Calculated properties

## Na3Sr4Al5 (P63/mmc)
r2SCAN+rVV10 results
shear modulus μ: 20 GPa
Young's modulus: 48 GPa

## Y3Al4 (Immm)
GGA-PBEsol results
E_f: -0.46 eV atom⁻¹

## Ag16RuTa15O48 (R-3)
r²SCAN results
calculated energy band gap: 0.98 eV

## BaNd2CoO5 (Immm)
r²SCAN results
mass per unit volume: 6.98 g/cc
formation energy ΔE_cp relative to the most competing phases: -22 meV/atom

## BaZnBiAs (I4/mmm), temperature: 1200
PET-MAD results
maximum minus minimum axial CTE (300–1200 K, uMLIP MD): 11.2 ppm/°C

## PbZn26O27 (F-43m)
HSE06 results
average volume per atom: 12.2 Å³ per atom

## ordered GaSb0.125As0.875 (F-43m), lithium interstitial
a hydrogen-like model (on r2SCAN's band mass) results
remark: a hydrogen-like estimate
donor ionization energy ΔE_D from the conduction band edge: 0.01 eV
distance of the deepest charge transition level from the closer band edge: 0.01 eV

## PtAsS (Pca21)
r²SCAN results
bulk modulus: 114 GPa

## BaGaF5 (P212121)
HSE06 results
calculated smallest direct band-gap energy E_g,dir: 8.49 eV
calculated E_g (with SOC): 8.47 eV

## LiNiMnO4 (Imma)
r2SCAN+U results
maximum local magnetic moment: 2.64 μB
magnetic polarization J: 0.70 T
energy of the lowest non-ferromagnetic order relative to the ferromagnetic state: 4 meV per magnetic atom

## Rb2Ti2O5 (rubidium dititanate) (C2/m)
HSE06 results
E_f: -2.77 eV atom⁻¹

## Sr7NiRu8F48 (P1)
r²SCAN results
remark: the magnetic order is undecided
total magnetic moment per atom: 0.22 μB/atom

## BeIn2Te4 (I-4)
r2SCAN+rVV10 results
average volume per atom: 31.6 Å³ per atom

## Rh2Sn (Pnma)
r²SCAN results
shear modulus μ: 68 GPa
Young's modulus: 183 GPa

## β-Mn2V2O7 (C2/m)
r2SCAN+U results
mass per unit volume: 3.84 g/cc
formation energy ΔE_cp relative to the most competing phases: -16 meV/atom
experiment: density 3.8 g/cm³ (thortveitite type, X-ray)

## Sc3Hf2Sb3 (Pnma)
r2SCAN+rVV10 results
average volume per atom: 22.3 Å³ per atom

## TlAg7(P2O7)4 (P1)
r²SCAN results
E_f: -1.60 eV atom⁻¹

## MnSbSe4 (P2/m)
r2SCAN+rVV10 results
maximum local magnetic moment: 3.31 μB
magnetic polarization J: 0.22 T
abs(P(E_F)): 0.00 %
energy of the lowest non-ferromagnetic order relative to the ferromagnetic state: 25 meV per magnetic atom

## CuInSiS4 (I-4)
r2SCANh results
calculated energy band gap: 2.62 eV

## pyrochlore cadmium pyroantimonate
G₀W₀@r2SCAN results
calculated E_g^QP (G₀W₀): 2.66 eV

## β-K2SO4-type thallium selenate, gap: G0W0, wavelength: 589, thickness: 500
G₀W₀@r2SCAN results
one-shot GW gap E_g to which the spectrum is adjusted: 5.49 eV

## CuGaTeS (Cc)
r2SCAN+rVV10 results
bulk modulus: 71 GPa

## CuMgInTe3 (Cm)
r²SCAN results
remark: no self-trapped carrier was found
self-trapping energy E_ST of a hole: 0.00 eV

## Ag16Al15BSe8S24 (P1)
r2SCANh results
calculated energy band gap: 2.94 eV

## Hg4BeSe5 (I-4)
r²SCAN results
average volume per atom: 26.4 Å³ per atom

## NaBa3VO6 (R-3c)
HSE06 results
calculated energy band gap: 3.35 eV

## Ag8Ga8Te7SeS8 (P1)
HSEsol results
total magnetic moment per atom: 0.00 μB/atom

## ordered SrZr0.75Ti0.25O3 (P-1)
r²SCAN results
bulk modulus: 165 GPa

## Sc6MoO12 (R-3)
r²SCAN results
Debye velocity v_D: 4.76 km s⁻¹
maximum speed of sound in any direction: 8.75 km s⁻¹
minimum sound velocity over all directions: 3.46 km s⁻¹
longitudinal acoustic impedance of the polycrystalline aggregate: 35.1 MRayl
minimum lattice thermal conductivity at room temperature (Cahill model): 1.39 W/m-K

## Ni3RhSi4(111) surface (Pm), no spin
r²SCAN results
E_surf: 1.91 J m-2

## GaS (gallium(II) sulfide) (R-3m)
HSE06 results
calculated smallest direct band-gap energy E_g,dir: 2.58 eV
calculated E_g (with SOC): 2.41 eV
experiment: GaS (3-layer polytype, R-3m): band gap 2.55 eV (film, room-temperature photoluminescence)

## K2TeBr2Cl4(301) surface (I4/m)
r2SCAN+rVV10 results
E_surf: 0.18 J m-2